Simulation summary

Q: What does PBEsol give for Ba2CuNi [Amm2]?
A: The electronic density of states near the Fermi level (within about 0.2 eV) is 0.838 states/eV per atom, the average Fermi velocity is 3.162 10⁵ m/s, the GH is 10.20 GPa, the modulus of elasticity (Hill average) is 25.63 GPa, the polarization-averaged intraband plasma energy is 3.285 eV and the ⟨ρλ⟩ (orientational average) is 18.68 10⁻¹⁶ Ω m².

Q: What does GW (G₀W₀@HSE06) give for BaO6PtSe [P312]?
A: The calculated band-gap energy is 4.74 eV.

Q: What does AM05 give for As2BGa [P-4m2] (external pressure of 12 GPa)?
A: The cell volume per atom is 16.1 Å3/atom.

Q: What does optB88-vdW give for BaAg2SiS3Se [P1]?
A: The orientationally averaged effective hole mass (harmonic average) is 0.449 mₑ.

Q: What does PBEsol give for AuClRb2 [Cmcm]?
A: The formation enthalpy is -1.07 eV atom⁻¹.

Task: estimate the TASK result for CsTaO3 [R-3].
Answer: electron effective mass m* 7.53 mₑ

Task: estimate the r2SCAN result for SrCo2Al9 [P6/mmm].
Answer: electronic density of states near the Fermi level (within about 0.4 eV) 0.179 states/eV per atom

Task: estimate the HISS result for K2NaLiZn2Se4 [C222] (on the lattice of K2NaLiZn2Te4).
Answer: calculated band-gap energy 2.36 eV

Q: What does GFN1-xTB (tight binding) give for MoSSe [Cm] (+2.25% biaxial strain parallel to (100), zero out-of-plane strain) (remark: doubtful: it relaxed to a cell whose proportions differ from the given one's by over 8%)?
A: The lowest Γ-point phonon frequency excluding acoustic modes (imaginary reported as negative) is 90.31 cm^-1.

Q: What does HSE06 give for BiF6KNaRb [F-43m] (constrained to the KRbNaInF6 lattice)?
A: The average nearest-neighbour interatomic distance is 2.332 angstrom and the ⟨d⟩ from the Bi site to its 6 NNs is 2.206 angstrom.

Q: What does HSE06 give for As2LaNi2Zn [P-3m1]?
A: The electronic density of states near the Fermi level (within about 0.2 eV) is 0.421 states/eV per atom.

In experiments on unstrained BiFeO3 (R3c), the ordered moment is 3.8 μB (for Fe, approximate).
Q: What does HSE06 give for rhombohedral BiFeO3 ((10-10) in-plane biaxial strain of -1%)?
A: The calculated lowest direct bandgap is 3.515 eV, the maximum site-projected spin moment is 4.059 μB, the elastic strain energy is 1.067 meV per atom and the mean in-plane stress σ∥ (positive = tensile) is -1.342 GPa.

As measured, unstrained TiPd (Pm-3m) has a volume of 16.08 Å³/atom (diffraction).
Q: What does PET-MAD-S 1.6 (machine-learned potential) give for B19 TiPd [Pmma] (+2.4% biaxial strain in the (100) plane)?
A: The cell volume per atom is 15.8 Å3/atom.

Task: estimate the r2SCAN result for CTi2 [P42/mnm].
Answer: formation enthalpy -0.78 eV atom⁻¹

Q: What does LDA give for Ag2PbSe2 [P-3m1]?
A: The cell volume per atom is 23.3 Å3/atom.

Task: estimate the AM05 result for As2LaMg2 [P-3m1].
Answer: electronic density of states near the Fermi level (within about 0.2 eV) 0.379 states/eV per atom

In the lab, Ca3SiO (Pnma) shows a band gap of 0.87 eV (powder, diffuse reflectance).
Task: estimate the PBEsol result for Ca3SiO [Pm-3m].
Answer: calculated band-gap energy 0.00 eV

Task: estimate the PBEsol result for La2CuPS5 [Ima2].
Answer: polycrystalline transverse sound velocity 2.556 km s⁻¹ and Debye temperature from elastic constants 314.2 K

Q: What does PBEsol give for GaN3Sc2 [I4/mmm] ((001) in-plane biaxial strain of +1%)?
A: The calculated lowest direct bandgap is 0.419 eV.

Task: estimate the HISS result for Al2Ga3N4P [Cm].
Answer: calculated lowest direct bandgap 2.134 eV and orientationally averaged effective hole mass (harmonic average) 0.373 mₑ

Task: estimate the LMBJ result for AlCuMgS4Zn [I-4].
Answer: electron effective mass m* 0.30 mₑ

Q: What does PBEsol give for MgPb2SSe2 [Imm2] (+1.5% axial strain along [100] at fixed cross-section)?
A: The lowest Γ-point phonon frequency excluding acoustic modes (imaginary reported as negative) is 41.15 cm^-1.

Q: What does PET-MAD-S 1.6 (machine-learned potential) give for ε-FeSi ((001) in-plane biaxial strain of +3%)?
A: The elastic strain energy is 22.27 meV per atom and the mean in-plane stress σ∥ (positive = tensile) is 10.47 GPa.

Q: What does PET-MAD-S 1.6 (machine-learned potential) give for Pd4Si [Cmmm]?
A: The lowest Γ-point phonon frequency excluding acoustic modes (imaginary reported as negative) is 83.17 cm^-1.